Cu₂MgSiO₄ (space group P3̄m1, no. 164) was studied in SevenNet-l3i5 (machine-learned potential), where its B_0 equals 165 GPa.
Within PET-OMat-S (machine-learned potential), zinc-blende aluminum phosphide is found to have a B_0 of 82 GPa. In the lab, AlP (F-43m) shows a bulk modulus of 95 GPa.
Within EAM (force field), Co₂Ag₃Cu (space group P2/m, no. 10) is found to have a B_0 of 134 GPa.
Sn₃Ge₄S₇ (space group C2/m, no. 12) was studied in PET-OMat-S (machine-learned potential), where its B_0 equals 45 GPa.
Within PBE, AlBNP (space group P3m1) is found to have a B_0 of 162 GPa.
Within PET-OMAD-S (machine-learned potential), AgSbTeSe (space group R3m) is found to have a B_0 of 61 GPa.
AgCuHgI₄ (space group P222, no. 16) was studied in PET-MAD-S 1.6 (machine-learned potential), where its B_0 equals 18 GPa.
Within PET-OMAD-S (machine-learned potential), ordered Ge₀.₇₅Si₀.₂₅ (space group P4̄m2, no. 115) is found to have a B_0 of 70 GPa.
Rh₆PtNi (space group P6̄m2, no. 187) was studied in MACE-MPA-0 (machine-learned potential), where its B_0 equals 248 GPa.
Within PET-OMat-S (machine-learned potential), BaTiAu₄Al₄ (space group P4mm, no. 99) is found to have a B_0 of 76 GPa.
Ti₃V₂CN₄ (space group R3̄m, no. 166) was studied in MACE-MPA-0 (machine-learned potential), where its B_0 equals 242 GPa.
Within MACE-MPA-0+D3(BJ) (machine-learned potential), MgTiO3 (space group C2/m) is found to have a B_0 of 157 GPa. In the lab, MgTiO3 (R-3) shows a bulk modulus of 161 GPa (single crystal, high-pressure single-crystal X-ray diffraction).
Ta₂NbSi₆ (space group C222, no. 21) was studied in MACE-MPA-0 (machine-learned potential), where its B_0 equals 247 GPa.
Within PET-OMat-S (machine-learned potential), CdCu3O4 (space group Pm) is found to have a B_0 of 96 GPa.
Within PBEsol, PtAu (space group P-6m2) is found to have a B_0 of 231 GPa.
Ta2Nb3N5 (space group P-6m2) was studied in PET-OMat-S (machine-learned potential), where its B_0 equals 329 GPa.
bismuth-V was studied in r²SCAN, where its B_0 equals 55 GPa. In the lab, Bi (R-3m) shows a bulk modulus of 33 GPa (298 K).
Within SevenNet-0 (machine-learned potential), YAl4N5 (space group R-3m) is found to have a B_0 of 226 GPa.
gamma titanium aluminide was studied in r2SCAN+rVV10, where its B_0 equals 123 GPa. When TiAl (γ, P4/mmm) is measured, the bulk modulus is 111 GPa.
Ba2ZrSnO6 (space group P4/mmm) was studied in PET-MAD-S 1.6 (machine-learned potential), where its B_0 equals 153 GPa.
Within MACE-MPA-0 (machine-learned potential), LiCo₂Sn (space group Fm3̄m, no. 225) is found to have a B_0 of 103 GPa.
Within r²SCAN, GaSc₂N₃ (space group I4/mmm, no. 139) is found to have a B_0 of 211 GPa.
Within PBE, IrCuAl₂ (space group P4/mmm, no. 123) is found to have a B_0 of 163 GPa.
WMoP₂As₂ (space group Cm, no. 8) was studied in PET-MAD-S 1.6 (machine-learned potential), where its B_0 equals 152 GPa.